AgMn(IO3)3 (P-1): theory against experiment

Volume. Calculations give 14.9 Å³/atom with r2SCAN+rVV10. In the lab it is 15.34 Å³/atom (293 K, diffraction).